At the PBEsol level, strontium scandium oxide (SrSc2O4) [Ama2] (biaxially strained by +0.5% in the (010) plane) (remark: without LO-TO splitting) shows a highest phonon wavenumber at q = 0 (without LO–TO splitting) of 725 cm⁻¹.
According to r2SCAN, Ti3Rh [Cmcm] has a lattice parameter a of 6.389 Å, a b-axis lattice constant of 8.899 Å, a cell parameter along the c axis of 4.395 Å, a density of 6.553 g/cm^3 and an average nearest-neighbor distance ⟨dNN⟩ of 2.634 Å.
According to PBEsol, hafnium vanadium carbide (HfV2C2) [Immm] has a density of states within about 0.2 eV of the Fermi energy of 0.339 states/eV per atom, a Hill shear modulus of 151.2 GPa, a modulus of elasticity (Hill average) of 367.7 GPa, a Poisson's ratio νH in the Hill approximation of 0.216, a polycrystalline longitudinal elastic wave velocity vl of 6.980 km/s and a polycrystalline shear wave velocity of 4.203 km/s.
According to MACE-MPA-0 (machine-learned potential), Ta2Mn intermetallic [I4/mcm] has a cell volume per atom of 16 Å^3/atom.
According to PBEsol, strontium silver fluoride (SrAg6F8) [R-3] (+3% strain applied along the [1-100] axis) has a lowest zone-center optical phonon frequency (negative if imaginary) of 36.03 cm⁻¹.
At the r2SCAN level, tantalum titanium tungsten carbide (Ta3TiW2C3) [P3m1] shows a density of 13.90 g/cm^3, an average nearest-neighbor distance ⟨dNN⟩ of 2.155 Å, a lattice parameter a of 3.084 Å, a cell parameter along the c axis of 14.42 Å and a ⟨d⟩ from the Ti site to its 3 NNs of 2.149 Å.
According to PBEsol, ordered Cs0.75Rb0.25Sr0.5Ca0.5As [Fmm2] has a hole effective mass (harmonic mean over directions) of 0.835 m₀, a Hill shear modulus of 9.47 GPa, a modulus of elasticity (Hill average) of 24.62 GPa, a frequency of the highest optical mode at Γ in the computed cell of 201.3 cm⁻¹, a mixing energy relative to Rb2SrCaAs2 and Cs2SrCaAs2 in the P-4m2 structure of 1.118 meV per atom and a Poisson's ratio νH in the Hill approximation of 0.300.
At the HSE06 level, BeNaAgSiSe4 [I-4] shows a calculated minimum direct band gap of 2.677 eV.
According to PBEsol, Pb4CdSTe4 [R-3m] (at 2 GPa) has a lowest zone-center optical phonon frequency (negative if imaginary) of 35.16 cm⁻¹.
According to PBEsol, Na4SiCN4 [C2/m] has a cell volume per atom of 14 Å^3/atom.
At the r2SCAN level, cubic AlF3 shows an ε∞ (isotropic average) of 1.853, a mean long-wavelength refractive index of 1.361 and a birefringence n∥ − n⊥ relative to the optic axis of 0.000. As measured, AlF3 (triclinic) has a refractive index of 1.38 (at 589 nm).
According to r2SCAN+D3(BJ)+SOC, ordered Ta2.5Nb1.5Pt [Amm2] has a ΔHf of -0.2 eV/atom.
At the AM05 level, L12 MnPt3 [Pm-3m] shows a density of states within about 0.2 eV of the Fermi energy of 0.819 states/eV per atom, a Fermi velocity averaged over the Fermi surface of 4.038 10⁵ m/s, a spin polarization near EF of 30.21 % and a maximum spin magnetic moment on a single atom of 3.662 μB. When MnPt3 (Pm-3m) is measured, the ordered moment is 3.6 μB (for Mn).
According to HSE06, magnesium oxide (MgO2) [Cmcm] has a calculated Eg of 3.7 eV. Experiment gives MgO2 (Pa-3) an optical gap of 4.41 eV (nanostructure, UV-Vis absorption).
According to HSE06, MoPt4 intermetallic [I4/m] (biaxially strained by -1% in the (001) plane) (remark: without LO-TO splitting) has a highest phonon wavenumber at q = 0 (without LO–TO splitting) of 180 cm⁻¹.
According to RPA@r2SCAN, In3BN4 [P-43m] has a ΔHf of 0.0 eV/atom.